Calculated properties

## rock-salt AlN(001) slab, 10.1 Å film
DFT-PBEsol results
ionization potential: 4.8 eV
measured: AlN (P63mc): ionisation energy = 9.5 eV (air-exposed epitaxial film, unchanged after sputter and anneal, synchrotron ARUPS)

## Ga2AlPAs2 (Imm2), (010) surface, 4.0 Å film
HSE06@PBE results
ionization potential: 5.8 eV

## ThTe<sub>3</sub> (No. 11), atomically thin sheet, 1 layer
r2SCAN+D3(BJ) results
ionization potential: 5.8 eV

## Bi<sub>3</sub>Sb<sub>3</sub>Se<sub>2</sub>STe<sub>6</sub>, atomically thin sheet
HSE06@PBE results
remark: doubtful: the step to a band edge, which was taken from another method's bands, may not hold here
ionization potential: 5.1 eV

## GaAl<sub>2</sub>P<sub>3</sub>(100) slab (No. 119), 7.8 Å film
DFT (LDA) results
ionization potential: 5.8 eV

## GeSiO4 (Cmmm), (010) surface, 12.3 Å film
DFT-PBEsol results
ionization potential: 7.8 eV

## tetragonal rutile SnO<sub>2</sub>(001) slab, 8.1 Å film
DFT-PBE results
ionization potential: 6.5 eV
measured: SnO2 (rutile, P42/mnm): ionisation energy = 8.5 eV

## β-GaAlO<sub>3</sub>(100) slab, 17.5 Å film
DFT-PBEsol results
ionization potential: 6.8 eV